First-principles data

| Crystal | Space group | Case | Functional | Remark | Magnetic moment per atom [μB/atom] | expt. |
|---|---|---|---|---|---|---|
| 3C-BaRuO3 | - | - | DFT-PBE | doubtful | 0.30 | saturation moment per atom 0.16 μB (3C cubic perovskite) |
| Ni2Pt | Immm | on the lattice of Ru2Pt | DFT-PBEsol | - | 0.60 | - |